According to HSE06, ZnCd3MgS3Se2 (No. 1) (ordering with P1 symmetry, 45% of pairs unlike) has a D_calc of 4.522 g/cm^3, a mean nearest-neighbor separation of 2.476 angstrom, an a of 7.183 angstrom, a unit cell dimension b of 8.240 angstrom and a unit-cell edge length c of 9.251 angstrom.
According to rVV10, GeI3F (No. 62) (P = 4.5 GPa) has a directionally averaged hole effective mass (harmonic mean) of 0.632 mₑ.
According to PBEsol, Ni5Mo (No. 189) (P = 20 GPa) has an average volume per atom of 10 Å³/atom.
According to PBEsol, K2NaTa3O9 (P-3m1) has an average volume per atom of 13 Å³/atom.
According to r2SCAN-L, PdIr (No. 141) has an average volume per atom of 15 Å³/atom.
At the rev-vdW-DF2 level, MoNb2S2Se4 (No. 156) (+2.4% uniaxial strain parallel to [11-20]) shows an average volume per atom of 21 Å³/atom.
According to PBEsol, NiCo2Ru (No. 8) (under biaxial strain of +4.5% in the (010) plane) has an a of 8.659 angstrom, a unit cell dimension b of 2.450 angstrom, a unit-cell edge length c of 4.539 angstrom, a D_calc of 9.725 g/cm^3, a mean nearest-neighbor separation of 2.450 angstrom and a shortest Co–neighbor distance in the first coordination shell of 2.450 angstrom.
At the MACE-MPA-0 (machine-learned potential) level, Co4TaSc3 (No. 123) shows an average volume per atom of 15 Å³/atom.
At the PET-OMat-S (machine-learned potential) level, Al4InNSb4 (No. 82) (P = 1 GPa) shows an incompressibility of 65 GPa.
At the r2SCAN+rVV10 level, MoSe2 (C2/m) (at 2 GPa) shows an a of 13.44 angstrom, a unit cell dimension b of 3.286 angstrom, a unit-cell edge length c of 5.921 angstrom, a D_calc of 7.010 g/cm^3, a mean nearest-neighbor separation of 2.528 angstrom and a shortest Se–neighbor distance in the first coordination shell of 2.496 angstrom. Measurements on MoSe2 (hexagonal, P63/mmc) at ambient pressure find a density of 6.9 g/cm³ (298 K).
At the HSE06 level, FePdSb (P4/nmm) (spins up-down-up-down) shows a calculated energy gap of 0.0 eV.
According to MACE-MPA-0 (machine-learned potential), W5MoN6 (P3m1) (-1% biaxial strain in the (0001) plane) has an average volume per atom of 12 Å³/atom.
According to r2SCAN, Al3Ni2 (No. 139) (+2.4% uniaxial strain parallel to [100]) has an average volume per atom of 12 Å³/atom.
According to PBEsol, PbCdRb2Te4 (No. 121) has an average volume per atom of 35 Å³/atom.
At the HSE06 level, Sn2RbTlO3 (No. 166) shows a calculated energy gap of 1.3 eV.
At the r2SCAN level, η-AuSn4 (Ccce) (+3% uniaxial strain along [010], other dimensions held) (remark: doubtful) shows an energy difference ΔE with respect to the unstrained lattice of 5.813 meV/atom.
According to SevenNet-l3i5 (machine-learned potential), ZnCd7S7Se (No. 160) has a lowest zone-center optical phonon frequency (negative if imaginary) of 19.09 cm^-1.
At the HSE06+BSE level, LaFBr2 (No. 194) (remark: doubtful) shows a lowest direct exciton binding energy of 0.993 eV, a lowest bright exciton energy of 4.162 eV and a RI at 589 nm (incl. excitons) of 1.987.
At the r2SCAN level, MnPd11 (Immm) (-1.6% biaxial strain in the (001) plane) (remark: not the ground state) shows a calculated energy gap of 0.0 eV.
At the SOGGA11 level, GeSiC (No. 46) shows an electronic density of states near the Fermi level (within about 0.2 eV) of 0.401 states/eV per atom.
At the PBEsol level, Ga5PtU (No. 123) (remark: not the ground state; doubtful) shows a max. atomic spin moment ms of 0.806 μB. In the lab, it shows an ordered moment of 0.25 μB (for U).
At the PBEsol+DMFT level, AlNbHf2 (No. 63) shows a largest lasting magnetic moment of any d shell in the paramagnetic regime of 0.164 μB, a largest instantaneous d-shell moment m_inst of 1.736 μB and a m*/m_band of 1.067.
At the r2SCAN+rVV10 level, Ga2SeTe2 (No. 166) (remark: doubtful: it relaxed to a cell whose proportions differ from the given one's by over 8%) shows an enthalpy of formation of -0.3 eV atom⁻¹.
According to optB86b-vdW, MoP2 (Pa-3) has an electronic density of states near the Fermi level (within about 0.4 eV) of 0.891 states/eV per atom, a near-EF spin polarization of 43.25 % and a max. atomic spin moment ms of 1.775 μB.